Simulation summary

With r2SCAN, we obtain for Ru3Ta (#221) a magnetic moment per atom of 0.00 Bohr magnetons per atom.
With the RPA on the volume (on r2SCAN's orbitals), we obtain for AsCuSiZr (#129) a RPA equilibrium volume of 16.17 Å³ per atom.
Calculations on GaPS5Sr2 (#62) (spin polarization neglected) with r2SCAN+rVV10 yield an enthalpy of formation of -1.41 eV/atom.
With r2SCAN+rVV10, we obtain for Br4Rb (#1) a D_calc of 3.75 g/cc, a decomposition energy ΔE_d (compound minus competing phases) of 28 meV atom⁻¹ and a cohesive energy E_c of 2.17 eV/atom.
Calculations on AsNiO3 (#162) with r2SCAN+U yield a bulk modulus B_0 of 103 GPa.
With r2SCAN, we obtain for As4S (#51) an enthalpy of formation of -0.03 eV/atom.
Calculations on TiCo7 (Fm-3m) with PBEsol yield a bulk modulus B_0 of 216 GPa.
With r2SCAN, we obtain for Fe4Ge3Mn (#6) a largest atomic magnetic moment of 3.53 μ_B, a saturation magnetic polarisation J_s of 0.00 T, a magnitude of the spin polarisation P at the Fermi energy of 0.00 % and a magnetic energy difference ΔE = E_other − E_FM (lowest-energy other order) of -9 meV per magnetic atom.
Calculations on As4S3(111) (#62) with r2SCAN+rVV10 yield a specific surface energy of 0.17 J/m².
Calculations on AlCuGeSe4 (#82) with r2SCAN+rVV10 yield an enthalpy of formation of -0.56 eV/atom.
Calculations on AlNaO8S2 (#12) with diffusion Monte Carlo on cohesion (with LDA's fixed nodes) yield an E_coh (DMC) of 4.71 eV/atom.
Calculations on BaMn2F6 (P-31m) with r2SCAN+U yield an elastic shear modulus of 18 GPa and a Young's modulus (Y) of 50 GPa.
Calculations on zircon O4ScV with r2SCAN yield an elastic shear modulus of 47 GPa and a Young's modulus (Y) of 129 GPa.
Calculations on Bi4MnFe3O12 (P1) with derived from the RPA on the spins' coupling (on r2SCAN+U's orbitals) yield a RPA stabilization energy of the lowest antiferro- or ferrimagnetic order over FM of 140 meV per magnetic atom.
Calculations on InKTe2 (#140) with G₀W₀@r2SCAN yield a minimum direct G0W0 band gap (r2SCAN starting point) of 2.54 eV and an offset of the smallest direct gap above the band gap in G0W0 starting from r2SCAN of 0.23 eV.
With the RPA on formation and cohesion (on r2SCAN's orbitals), we obtain for BrNa (#194) a RPA cohesive energy of 2.90 eV/atom and an ACFDT-RPA formation energy of -1.81 eV/atom. When BrNa (Fm-3m) is measured, the cohesive energy is 139.5 kcal/mol, or 3.025 eV per atom (298 K) and the formation enthalpy is -361 kJ/mol (compiled standard enthalpy).
With r2SCAN, we obtain for NTi3Zr (#221) a bulk modulus B_0 of 154 GPa.
With derived from r2SCAN and from the RPA on formation and cohesion (on r2SCAN's orbitals), we obtain for OScTi (#129) an absolute difference between the RPA and DFT formation energies of 0.07 eV/atom.
Calculations on AuFe2GaTe4 (#121) with UppASD on a fit to orders in HSE06 yield a Néel temperature T_N adopted in atomistic spin dynamics (ASD) of 321 K and a linewidth of the highest-frequency magnons at 300 K of 3.8 THz.
Calculations on Dy5NPb3(10-12) (#193) with r2SCAN+rVV10 yield a vacuum work function of 3.22 eV.
Calculations on Ag2Ta(21-30) (#191) with r2SCAN yield a vacuum work function of 4.91 eV.
Calculations on ordered ZnSe0.875S0.125 (#216) with r2SCAN+rVV10 yield an atomic volume of 22.0 Å³ per atom.
Calculations on Ba2Co4La2O11 (#47) with r2SCAN+U yield a magnetic moment per atom of 0.00 Bohr magnetons per atom.
Calculations on NP3Sr6 (#206) with r2SCAN yield an atomic volume of 32.4 Å³ per atom.
Calculations on Ti5TaC6 (C2/m) with r2SCAN yield a magnetic moment per atom of 0.00 Bohr magnetons per atom.
With r2SCAN, we obtain for Ba2O9Ta5(201) (#123) a specific surface energy of 1.54 J/m².
With r2SCAN, we obtain for O5W2 (#65) an atomic volume of 13.2 Å³ per atom.
Calculations on F3InSn (#8) with r2SCAN+rVV10 yield an enthalpy of formation of -2.18 eV/atom.
Calculations on CV3(20-21) (#182) with r2SCAN yield a specific surface energy of 2.92 J/m².
With the RPA on a reaction (on r2SCAN's orbitals), we obtain for In2P4SnZn (#82) (reaction: uptake_O2) a RPA energy released on O2 uptake of 6.42 eV per molecule.
Calculations on B2GdNi2 (#15) with r2SCAN (remark: the magnetic order is undecided) yield a largest atomic magnetic moment of 7.01 μ_B, a saturation magnetic polarisation J_s of 1.38 T, a magnitude of the spin polarisation P at the Fermi energy of 2 % and a magnetic energy difference ΔE = E_other − E_FM (lowest-energy other order) of 2 meV per magnetic atom.
Calculations on B2Ba3O12Ti3(10-11) (#189) with r2SCAN yield a specific surface energy of 0.93 J/m².